ordered Sn₀.₅Ge₀.₂₅Si₀.₂₅O₂ (Cmmm), uniaxially strained by -1.2% along [001] by DFT-PBEsol -> volume 10.3 Å³/atom
ordered Al₀.₂₅In₀.₂₅Ga₀.₅Sb (Pm), under biaxial strain of +0.8% in the (001) plane by DFT-PBE (remark: doubtful: the k-mesh, or the interpolation on it, may be too coarse) -> volume 32.0 Å³/atom
B2 CoAl (Pm-3m), +2% biaxial strain in the (001) plane, other dimensions held by WC -> density of states within about 0.2 eV of the Fermi level 0.477 states/eV per atom, mean Fermi velocity 2.692 10⁵ m/s
O₆PbSn₂Sr (P4/mmm) by DFT-PBE -> energy of formation -1.76 eV/atom
SiSBr2 (C2/m) by DFT-r2SCAN -> density of states within about 0.2 eV of the Fermi level 0.290 states/eV per atom
LaLiP₂Sn (Pmmm) by DFT-r2SCAN (remark: doubtful: it includes the strain energy of another functional's geometry) -> energy of formation -0.82 eV/atom
wurtzite CSi, wurtzite-type initial configuration by non-SCC DFTB (tight binding) -> energy relative to the R3m structure 8.96 meV/atom
Pd5In3 (Pbam) by PET-OMat-S (machine-learned potential) -> volume 17.2 Å³/atom; vs expt.: volume 16.35 Å³/atom (diffraction)
Br₄LaNd, free-standing 2D crystal by DFT-PBEsol -> density of states within about 0.2 eV of the Fermi level 1.005 states/eV per atom, spin polarisation near the Fermi level 74.63 %, largest spin moment on one atom 3.425 μB
BaB6 (Pm-3m) by PET-OMAD-S (machine-learned potential) -> volume 10.9 Å³/atom; vs expt.: volume 11.11 Å³/atom (diffraction)
SnWO5 (Pmc21), +3% biaxial strain in the (100) plane by DFT-PBEsol (remark: doubtful) -> shortest distance from O to its first shell of neighbours 1.744 Å
Ba2ZrPbO6 (P4/mmm) by DFT-PBE (remark: doubtful: the gap is so narrow that the bands may be inverted) -> hole mass (harmonic mean over directions) 1.547 m_e
zincblende CdTe (F-43m), uniaxially strained by +1.6% along [001] by DFT-PBE (remark: without LO-TO splitting) -> top optical phonon 131 cm-1; vs expt.: unstrained CdTe (F-43m): highest zone-centre phonon 141 cm⁻¹ (Raman scattering)
Hf2AgIn (P4mm) by DFT (LDA) -> energy of formation -0.16 eV/atom
LaO₆SbTi₂ (Cm), pressurized to 4 GPa by AM05 -> volume 11.9 Å³/atom
ordered Ga₀.₇₅Al₀.₂₅N (Pm), uniaxially strained by -1.2% along [010] by vdW-DF-C09 -> mean electron mass 0.21 m_e
O₇Si₂SnZn (C2) by DFT-PBE -> density 4.547 g/cm³, mean distance to the nearest neighbour 1.712 Å, lattice constant a 6.636 Å, lattice constant b 8.434 Å, lattice constant c 4.749 Å, β of the conventional cell 104.5 °
MoCrC2S2 (P2/m) by DFT-PBE -> volume 13.5 Å³/atom
Se₄SnZr (P-3m1), under biaxial strain of +1.2% in the (0001) plane by PBE+D3(BJ) -> energy relative to the unstrained cell 2.534 meV/atom, mean in-plane stress, positive in tension 1.452 GPa
GeSc4Te7 (P-3m1), +1.6% biaxial strain in the (0001) plane by rev-vdW-DF2 -> volume 29.8 Å³/atom
AlFePtRh (Pmmm) by optB88-vdW -> volume 14.2 Å³/atom
SnZnO2 (Cm), at 12 GPa by DFT (LDA) -> volume 12.5 Å³/atom
KLaTe₂ (R-3m), uniaxially strained by -2% along [1-100] by DFT-PBEsol (remark: without LO-TO splitting) -> top optical phonon 149 cm-1
Co₃GeNb₃Si₂Sn (Pm) by rev-vdW-DF2 -> volume 15.6 Å³/atom